Q: What does PET-OMAD-S (machine-learned potential) give for wurtzite InN [P63mc] (at 3 GPa) (remark: without LO-TO splitting)?
A: The maximum zone-center phonon frequency (no LO-TO splitting) is 573 1/cm.
When InN (F-43m) is measured, the highest zone-centre phonon is 457 cm⁻¹ (film, Raman scattering).

Q: What does PET-OMAD-S (machine-learned potential) give for layered lithium cobalt oxide (remark: without LO-TO splitting)?
A: The maximum zone-center phonon frequency (no LO-TO splitting) is 594 1/cm.
In the lab, LiCoO2 (R-3m) shows a highest zone-centre phonon of 595 cm⁻¹ (rhombohedral layered, Raman spectroscopy).

Q: What does DFT-PBEsol give for α-cristobalite silica [P4<sub>1</sub>2<sub>1</sub>2, No. 92] (remark: without LO-TO splitting)?
A: The maximum zone-center phonon frequency (no LO-TO splitting) is 1185 1/cm.
As measured, it has a highest zone-centre phonon of 1196 cm⁻¹ (powder, infrared spectroscopy).

Q: What does DFT-PBEsol give for 2H-LiNbS<sub>2</sub> (at 12 GPa) (remark: without LO-TO splitting)?
A: The maximum zone-center phonon frequency (no LO-TO splitting) is 549 1/cm.

Task: estimate the CHGNet 0.3.0 (machine-learned potential) result for fluorite-type AuGa<sub>2</sub> (-2.4% uniaxial strain along [001]) (remark: without LO-TO splitting).
Answer: maximum zone-center phonon frequency (no LO-TO splitting) 91 1/cm

Task: estimate the MACE-MPA-0 (machine-learned potential) result for Co<sub>2</sub>NbRh [P4/mmm, No. 123] (remark: without LO-TO splitting).
Answer: maximum zone-center phonon frequency (no LO-TO splitting) 223 1/cm

Task: estimate the DFT-PBEsol result for BaSi<sub>2</sub>Zn<sub>2</sub> [I4/mmm, No. 139] (remark: without LO-TO splitting).
Answer: maximum zone-center phonon frequency (no LO-TO splitting) 385 1/cm

Q: What does DFT (LDA) give for rock-salt calcium selenide (at 4 GPa) (remark: without LO-TO splitting)?
A: The maximum zone-center phonon frequency (no LO-TO splitting) is 217 1/cm.
In experiments on CaSe (Fm-3m) at ambient pressure, the highest zone-centre phonon is 168 cm⁻¹ (single crystal, infrared reflection).

Q: What does DFT-PBEsol give for AlB2-type lutetium diboride (remark: without LO-TO splitting)?
A: The maximum zone-center phonon frequency (no LO-TO splitting) is 703 1/cm.

Task: estimate the PET-MAD-S 1.6 (machine-learned potential) result for AlB2-type TaB2 [P6/mmm] (-3% biaxial strain in the (11-20) plane, other dimensions held) (remark: without LO-TO splitting).
Answer: maximum zone-center phonon frequency (no LO-TO splitting) 932 1/cm

Task: estimate the SevenNet-0 (machine-learned potential) result for AgCuSn2 [P3m1] (remark: without LO-TO splitting).
Answer: maximum zone-center phonon frequency (no LO-TO splitting) 128 1/cm

Task: estimate the SevenNet-0 (machine-learned potential) result for Hf<sub>2</sub>Pd [I4/mmm, No. 139] (+0.5% biaxial strain in the (001) plane) (remark: without LO-TO splitting).
Answer: maximum zone-center phonon frequency (no LO-TO splitting) 152 1/cm

Task: estimate the DFT-PBEsol result for Al<sub>3</sub>As<sub>4</sub>Ga [P-43m, No. 215] (remark: without LO-TO splitting).
Answer: maximum zone-center phonon frequency (no LO-TO splitting) 371 1/cm

Task: estimate the PET-OMat-S (machine-learned potential) result for Mo3Al [Pm-3m] (remark: without LO-TO splitting).
Answer: maximum zone-center phonon frequency (no LO-TO splitting) 328 1/cm

Task: estimate the DFT-PBE result for WIrGe2 [Fm-3m] (remark: without LO-TO splitting).
Answer: maximum zone-center phonon frequency (no LO-TO splitting) 202 1/cm

Task: estimate the DFT-PBEsol result for Hf2Si [I4/mcm] (remark: without LO-TO splitting).
Answer: maximum zone-center phonon frequency (no LO-TO splitting) 355 1/cm

Task: estimate the DFT-r2SCAN result for hcp cadmium (remark: doubtful: it relaxed to a cell whose proportions differ from the given one's by over 8%; without LO-TO splitting).
Answer: maximum zone-center phonon frequency (no LO-TO splitting) 87 1/cm

Task: estimate the DFT-PBEsol result for cubic rhenium trioxide [Pm-3m, No. 221] (remark: without LO-TO splitting).
Answer: maximum zone-center phonon frequency (no LO-TO splitting) 716 1/cm

Task: estimate the DFT (LDA) result for Al<sub>3</sub>S<sub>2</sub> [R32, No. 155] (remark: without LO-TO splitting).
Answer: maximum zone-center phonon frequency (no LO-TO splitting) 347 1/cm

Task: estimate the DFT-PBE result for B1 zirconium carbide (at 12 GPa) (remark: without LO-TO splitting).
Answer: maximum zone-center phonon frequency (no LO-TO splitting) 462 1/cm
In experiments on ZrC (Fm-3m) at ambient pressure, the zone-centre TO phonon is 13 THz (zone-centre optical mode, TO and LO not distinguished).

Q: What does DFT-PBEsol give for NiAs-type PtBi [P63/mmc] (remark: without LO-TO splitting)?
A: The maximum zone-center phonon frequency (no LO-TO splitting) is 172 1/cm.

Task: estimate the MACE-MPA-0 (machine-learned potential) result for NaO<sub>2</sub>Rh [R-3m, No. 166] (remark: without LO-TO splitting).
Answer: maximum zone-center phonon frequency (no LO-TO splitting) 560 1/cm

Q: What does DFT-PBEsol give for rutile-type PdF2 [P42/mnm] (remark: without LO-TO splitting)?
A: The maximum zone-center phonon frequency (no LO-TO splitting) is 389 1/cm.

Task: estimate the PET-OMAD-S (machine-learned potential) result for Ga<sub>2</sub>Y [P6/mmm, No. 191] (remark: without LO-TO splitting).
Answer: maximum zone-center phonon frequency (no LO-TO splitting) 275 1/cm